Calculated properties

wurtzite CdTe (space group P63mc), -0.5% uniaxial strain along [0001] by optB88-vdW -> volume 36.5 Å³/atom [measured: unstrained CdTe (F-43m): volume = 34.01 Å³/atom (diffraction)]